Calculated properties

CrB-type NiB | r2SCAN meta-GGA | resistivity at 300 K: 10 μΩ cm [experiment: resistivity = 50 μΩ cm (295 K)]
8H-SiC, initial space group P63mc, form 1 | GGA-PBEsol | formation energy: -0.3 eV per atom [experiment: SiC (cubic, beta, F-43m): formation enthalpy = -65.3 kJ/mol (298.15 K)]
B3N2P (space group I-4m2) | GFN1-xTB (tight binding) | volume: 8 Å³ per atom
rock-salt ZnO (space group #225), at a pressure of 12 GPa | PET-OMAD-S (machine-learned potential) | bulk modulus: 240 GPa [experiment: ZnO (Fm-3m): bulk modulus = 202.5 GPa (powder, 300 K, high-pressure X-ray diffraction)]
half-Heusler CoTiSb, ε_biax = +2.4% in the (001) plane, all other strains zero | WC | calculated band gap: 1.0 eV
Al6Ag (space group #148) | GGA-PBEsol | density of states within about 0.2 eV of the Fermi level: 0.360 states/eV per atom
Al2InN3 (space group P-3m1) | GGA-PBE | calculated smallest direct gap: 2.973 eV
osbornite (TiN), at a pressure of 6 GPa | PW91 | density of states within about 0.2 eV of the Fermi level: 0.419 states/eV per atom | mean Fermi velocity: 7.058 10⁵ m/s | Drude plasma energy (mean over directions): 7.760 eV | resistivity times mean free path, ρλ (mean over directions): 5.977 10⁻¹⁶ Ω m² [experiment: TiN (Fm-3m) at ambient pressure: plasma energy = 7 eV]
half-Heusler SnInLi | PET-OMAD-S (machine-learned potential) | longitudinal speed of sound in a polycrystal: 3.385 km/s | transverse speed of sound in a polycrystal: 1.801 km/s | elastic Debye temperature: 205.3 K
α-Ta | PET-MAD-S 1.6 (machine-learned potential) | volume: 18 Å³ per atom [experiment: volume = 18.01 Å³/atom (diffraction)]
InScN2 (space group #160), uniaxial strain ∥ [11-20]: +2.25% | GGA-PBEsol | longitudinal speed of sound in a polycrystal: 6.144 km/s | transverse speed of sound in a polycrystal: 2.950 km/s | elastic Debye temperature: 401.9 K
MoW2RuC4 (space group #25) | r2SCAN meta-GGA | density of states within about 0.2 eV of the Fermi level: 0.365 states/eV per atom | shear modulus (Hill average): 248.7 GPa | Young's modulus (Hill average): 612.5 GPa | Poisson's ratio (Hill average): 0.232 | longitudinal speed of sound in a polycrystal: 7.562 km/s | transverse speed of sound in a polycrystal: 4.470 km/s
hcp Cd (space group #194), at a pressure of 4 GPa | GGA-PBEsol | density of states within about 0.2 eV of the Fermi level: 0.245 states/eV per atom | mean Fermi velocity: 12.54 10⁵ m/s
B3 AlAs, at a pressure of 8 GPa | PBEsol on HSE06 bands with spin–orbit coupling | electron mobility at 300 K (mean over directions): 600.0 cm²/(V s) | hole mobility at 300 K (mean over directions): 209.0 cm²/(V s) [experiment: AlAs (F-43m) at ambient pressure: hole mobility = 200 cm²/(V s) (291 K); AlAs (zincblende, F-43m) at ambient pressure: electron mobility = 280 cm²/(V s) (300 K)]
GaIn2N3 (space group #164), (0001) in-plane biaxial strain of +2% | GGA-PBEsol | volume: 12 Å³ per atom
zinc-blende CdS (space group #216), (001) in-plane biaxial strain of -2.4% | GW (G0W0 from PBE) | calculated band gap: 1.9 eV [experiment: unstrained CdS (sphalerite, F-43m): band gap = 2.4 eV]
AlInP2 (space group #156), (0001) in-plane biaxial strain of -1.5% | GGA-PBE | volume: 23 Å³ per atom
In3As2Sb (space group #119) | DFT-LDA | formation energy: -0.2 eV per atom
LuLiO2 (space group #141) | GGA-PBEsol | calculated smallest direct gap: 3.929 eV
CdO (space group Fm-3m), at 4 GPa | GGA-PBE | calculated band gap: 0.0 eV [experiment: CdO (Fm-3m) at ambient pressure: optical gap = 2.5 eV]
HfNbCSi (space group P4/mmm) | DFT-LDA | calculated band gap: 0.0 eV
YPS4 (space group I-4), on the lattice of InPS4 | GGA-PBEsol | mean distance to the nearest neighbour: 2.145 Å | mean distance from the Y site to its 4 nearest neighbours: 2.639 Å
antifluorite Li2Te (space group #225) | GW (G0W0 from LDA) | calculated smallest direct gap: 4.552 eV
Al3GaN4 (space group #121), (100) in-plane biaxial strain of -4.5% | GGA-PBEsol | volume: 10 Å³ per atom